DFT results

Crystal & Space group & Case & Method & Remark & Result & expt. \\
\hline
monoclinic ZrPt$_{2}$Se$_{3}$Te$_{3}$ & Cm & - & r2SCAN+D3(BJ) & - & volume 25.2 Å³ per atom & - \\
tetragonal Ba$_{3}$TiO$_{5}$ & I4/mcm & $\mathrm{Vac_{Ba}}$[0] (10-fold site), 36 atoms/cell & LDA & - & mean outward shift of the defect site's first shell of neighbours 0.213 Å; largest shift of a host atom 0.296 Å & - \\
rocksalt HfN (001) & - & 20.4 Å thick & PBEsol & doubtful: it includes the strain energy of another functional's geometry & surface energy 1.78 J/m² & - \\
orthorhombic La$_{2}$PtAu (010) & Amm2 & 3.9 Å thick & optB88-vdW & - & work function 1.84 eV & - \\
trigonal SrBiSbO$_{6}$ & P312 & - & r2SCAN & - & mean electron mass 0.47 electron masses & - \\
orthorhombic Sc$_{2}$GaN$_{3}$ (010) & Immm & 4.5 Å thick & revPBE & - & ionization potential 3.86 eV & - \\
hexagonal BaAgBi & P6$_{3}$/mmc & - & SevenNet-l3i5+D3(BJ) (machine-learned potential) & - & energy of formation -0.66 eV per atom & - \\
Zn2SeO & Cmmm & - & PBE & - & transverse speed of sound in a polycrystal 2.248 km/s; elastic Debye temperature 286.1 K; hole mass (harmonic mean over directions) 0.563 m_e & - \\
hexagonal close-packed Al & - & $\mathrm{Mg_{Al}}$, site fraction 1/48 & PBEsol & - & lattice constant a 2.842 Å; lattice constant c 4.695 Å; mean distance from the doped site to its 12 nearest neighbours 2.888 Å; change in volume per atom 0.587 % & - \\
monoclinic In$_{5}$GaSe$_{6}$ & Cm & isolated sheet, 2 monolayers & HSE06@PBE & doubtful & electron affinity 4.20 eV & - \\
orthorhombic Pt$_{5}$Ga$_{3}$ & Cmmm & - & r2SCAN & - & lattice constant a 7.510 Å; lattice constant b 8.005 Å; lattice constant c 3.967 Å & a = 7.44, b = 8.031, c = 3.948 Å (diffraction, on the paper's own axes) \\
tetragonal BaTiO3 & P4mm & neutral O vacancy (next to 2 Ti), 30-atom cell, from the pure elements & PBE & - & defect formation energy 5.39 eV & - \\